Computed values

rVV10 run on ordered ZrS0.5Se0.5Te (Pm) finished: DOS within ~0.2 eV of EF = 0.223 states/eV per atom
PBEsol run on GeSiO4 (Pmmm) finished: conduction-band effective mass = 0.34 m_0
LDA run on Ga7MgBa2 (P-4m2), Ag substituting for Mg, sublattice concentration 1/4 finished: DOS within ~0.4 eV of EF = 0.319 states/eV per atom
HSE06 run on Fe3RuSr4O12 (P4/mmm), neutral Ru-on-Fe antisite (site 1 of 3), 40-site supercell finished: highest spin magnetic moment among all atomic sites = 4.070 μ_B
PBEsol run on In6TeS3Se2 (P3m1), O substituting for S (site 2 of 3), sublattice concentration 1/9 (remark: doubtful: it includes the strain energy of another functional's geometry) finished: energy of substitution = -0.73 eV
r²SCAN run on MnK2I2Cl4 (I4/mmm) finished: mean atomic volume = 30.6 Å3/atom
HSE06 run on Sc3Ni7B2 (C2/m), neutral N interstitial, 36-atom cell finished: DOS within ~0.4 eV of EF = 0.372 states/eV per atom
r²SCAN run on Ge3Si2C (11-20) surface (P3m1), d_slab = 3.7 Å finished: average nearest-neighbour interatomic distance = 2.095 Å, film thickness t from the outermost nuclear positions = 2.917 Å, shortest interatomic distance d_min = 1.799 Å
HISS run on CuFrCl3 (C2/c), Br substituting for Cl (5-fold site), sublattice concentration 1/18 finished: calculated energy gap between occupied and unoccupied states = 3.323 eV, net spin magnetic moment per cell = 6 μ_B, highest spin magnetic moment among all atomic sites = 0.698 μ_B
rev-vdW-DF2 run on Ir2LaB2C (100) surface (I4/mmm), d_slab = 9.6 Å finished: DOS within ~0.2 eV of EF = 0.433 states/eV per atom
HSE06 run on ordered CdSnP0.5Sb1.5 (C2), neutral vacant Cd site, 32 atoms per supercell, pure elements as reference (remark: doubtful: it includes the strain energy of another functional's geometry) finished: formation enthalpy = 2.05 eV
PET-OMat-S (machine-learned potential) run on VAg2BaS4 (I222) finished: formation energy from the elements = -0.88 eV atom⁻¹
LDA run on Ag2CO3 (P2_1/m), Ir substituting for Ag, with 25% iridium finished: calculated energy gap between occupied and unoccupied states = 0.000 eV
r²SCAN run on RuCeSiH (P4/nmm), neutral vacant Si site, 32 atoms per supercell, pure elements as reference (remark: doubtful: it includes the strain energy of another functional's geometry) finished: formation enthalpy = 4.21 eV
r2SCAN+SOC run on Sn3MoS4Te4 (Cm), neutral Mo-on-Sn antisite (3-fold site), 24-site supercell finished: DOS within ~0.4 eV of EF = 0.458 states/eV per atom
SevenNet-l3i5 (machine-learned potential) run on Zn3SSeTe (Imm2), neutral vacant Se site, 30 atoms per supercell, pure elements as reference finished: formation enthalpy = 3.50 eV
r2SCAN-L run on MnCrVTi (110) surface (F-43m), d_slab = 4.1 Å (remark: doubtful: it includes the strain energy of another functional's geometry) finished: surface energy per unit area = 2.64 J m-2
PBEsol run on Fe2MnF8 (110) surface (I-42m), d_slab = 10.0 Å (remark: not the ground state) finished: surface energy per unit area = 0.31 J m-2
r²SCAN run on IrV8 (110) surface (I4/mmm), d_slab = 12.6 Å finished: surface energy per unit area = 3.04 J m-2
r2SCAN+D3(BJ) run on Mo2VNbSe6Te2 (Imm2) finished: average bond length from V to its 6 closest atoms = 2.530 Å
r²SCAN run on SrY2O4 (Fd-3m) finished: harmonic mean of the directional hole effective masses = 1.545 m_0, G_Hill = 41.00 GPa, E_VRH = 110.2 GPa, elastic constant C11 = 150.6 GPa, elastic constant C12 = 100.5 GPa, elastic constant C44 = 57.00 GPa [observed: SrY2O4 (Pnma): shear modulus = 64 GPa (polycrystal, 99% dense, ultrasonic pulse-echo); SrY2O4 (orthorhombic, Pnma): Young's modulus = 162 GPa]
HSE06 run on Rh6Ti2B (Fm-3m), Nb substituting for Ti, sublattice concentration 1/8 finished: DOS within ~0.4 eV of EF = 0.414 states/eV per atom
GAM run on Zr4TiZn (P4/mmm), (101) surface, 12.0 Å film finished: DOS within ~0.2 eV of EF = 1.443 states/eV per atom
PBEsol run on Ag4TeSe3S2 (Cm) finished: mean atomic volume = 23.3 Å3/atom
r2SCAN+D3(BJ) run on SnHfS3Se (P3m1), P substituting for S (site 4 of 6), sublattice concentration 1/18 finished: net spin magnetic moment per cell = 1 μ_B, highest spin magnetic moment among all atomic sites = 0.455 μ_B
r2SCAN+D3(BJ) run on Nb3Se2 (I4/mmm), sheet, 3 layers (remark: doubtful) finished: workfunction = 4.00 eV
PBEsol run on HfZr2MoC4 (C2/m), (010) surface, 8.1 Å film finished: surface energy per unit area = 3.17 J m-2
r²SCAN run on Al7CdSr2 (P-4m2) finished: a-axis lattice constant = 4.446 Å, unit cell dimension c = 11.40 Å, calculated density = 3.511 g/cm3, average nearest-neighbour interatomic distance = 2.807 Å, average bond length from Cd to its 8 closest atoms = 2.933 Å
PBEsol run on rutile VO2 (P42/mnm), Ge substituting for O, 1 in 16 (remark: doubtful: the cell isn't fully relaxed) finished: DOS within ~0.4 eV of EF = 0.455 states/eV per atom, spin polarization near the Fermi level = 72.87 %, net spin magnetic moment per cell = 12 μ_B, highest spin magnetic moment among all atomic sites = 1.353 μ_B
r²SCAN run on h-Al2Ti, Ru substituting for Ti, sublattice concentration 1/12 finished: energy of substitution = 0.41 eV
HSE06 run on GaCuTa4 (I422) finished: DOS within ~0.4 eV of EF = 0.491 states/eV per atom
vdW-DF-cx run on AgLiTl2Br2Cl2 (Pmm2) finished: formation energy from the elements = -1.07 eV atom⁻¹